Task: estimate the Boltzmann equation in r²SCAN result for Pd6B [C2/c] (temperature: 300) (remark: without scattering by electrons; metallic, and in good metals electrons carry most of the heat; the lattice part leaves out scattering by electrons, so may be too high).
Answer: average κ_L at 300 K (BTE, r2SCAN) 3.55 W/(m K), lattice thermal conductivity along the least conductive direction at 300 K (BTE, r2SCAN) 3.46 W/(m K) and lattice thermal conductivity anisotropy ratio κ_max/κ_min at 300 K (BTE, r2SCAN) 1.07

Q: What does Boltzmann equation in r²SCAN+rVV10 give for CdTe (cadmium telluride) (temperature: 300)?
A: The average κ_L at 300 K (BTE, r2SCAN) is 5.60 W/(m K), the lattice thermal conductivity along the least conductive direction at 300 K (BTE, r2SCAN) is 5.60 W/(m K), the lattice thermal conductivity anisotropy ratio κ_max/κ_min at 300 K (BTE, r2SCAN) is 1.00, the average phonon linewidth-to-frequency ratio at 300 K from the Boltzmann transport equation with r2SCAN is 2.70 % and the fraction of the phonon thermal conductivity carried by interband tunneling at 300 K (r2SCAN BTE) is 1.59 %.
In experiments on it, the thermal conductivity is 7.5 W/(m K) (300 K).